DFT results

According to r2SCAN+rVV10, dolomite-type SrSn(BO3)2 (R-3) has a mean atomic volume of 11.8 Å3/atom. Experiment gives it a volume of 11.82 Å³/atom (diffraction).
At the r2SCANh level, Mg16Ga7AlP8N32 (Cm, #8) shows a total magnetic moment per atom of 0.00 μB per atom.
At the r2SCAN+rVV10 level, double perovskite Cs2NaTbCl6 shows a modulus of rigidity (G) of 14 GPa and an E-modulus of 36 GPa.
At the r2SCAN+rVV10 level, Mg2TaN3 (magnesium tantalum nitride) (Cmc21, #36) shows a bulk modulus B of 131 GPa.
At the r2SCAN meta-GGA level, intermetallic Zr2VAl3 (P63/mmc, #194) shows a modulus of rigidity (G) of 91 GPa and an E-modulus of 217 GPa.
According to r2SCAN meta-GGA, intermetallic Cr2MnFeAl2 (P4mm, #99) has a minimum site-exchange energy of two unlike atoms of 0.16 eV.
At the HSE06 hybrid DFT level, BaWO4 (barium tungsten oxide) (P21/c, #14) shows a mean atomic volume of 15.2 Å3/atom.
According to HSE06 hybrid DFT, Li8NbO6 (lithium niobium oxide) (P-1, #2) has a calculated energy gap of 1.95 eV.
According to r2SCAN meta-GGA, intermetallic Sc3In2Ga (P4/mmm, #123) has a mean atomic volume of 21.0 Å3/atom.
According to HSE06+D3, WTe7S16 (R-3m, #166) has a total magnetic moment per atom of 0.01 μB per atom.
At the r2SCAN meta-GGA level, intermetallic Os3PtAl4 (Pmmm, #47) shows a total magnetic moment per atom of 0.00 μB per atom.
According to HSEsol, Cs7TlPd4I24 (cesium thallium palladium iodide) (I-42m, #121) has a crystallographic density Dx of 5.34 g/cm3 and an energy relative to competing phases of 10 meV per atom.
At the r2SCAN+rVV10 level, MnOCl (P21/m, #11) shows a bulk modulus B of 41 GPa.
At the r2SCAN+rVV10 level, Mg2Cd2Te3S (C2, #5) shows a bulk modulus B of 45 GPa.
According to the study of adsorption in the RPA (on RPBE's orbitals and structures), the ordered W0.875Mo0.125(110) surface (Im-3m, #229) (sites: 2) has a RPA energy of atop CO relative to its most stable non-atop site of 0.19 eV.
At the r2SCAN meta-GGA level, the (211) surface plane of LaB6 (lanthanum boride) (Pm-3m, #221) shows an electron work function of 4.01 eV. Experiment gives it a work function of 3.05 eV (single crystal, (211) face, 298 K, clean, bulk B/La = 6.09, field emission retarding potential).